Computed values

Within BLYP, InGaAl2N4 [P1] is found to have a calculated Eg of 2.1 eV.
Within HSE06, a free-standing 2D crystal of NbBiS2Se2 [Pm, No. 6] (2 layers) is found to have a calculated Eg of 0.6 eV.
In the lab, GeS (Pnma) shows a band gap of 1.6 eV (nanostructure, 60 layers, absorption edge). A free-standing 2D crystal of alpha-GeS (3 layers) was studied in rev-vdW-DF2, where its calculated Eg equals 1.3 eV.
A film, in (110) orientation, of InP (about 8 Å thick, with Ga for the outermost In) was studied in AM05, where its calculated Eg equals 0.0 eV.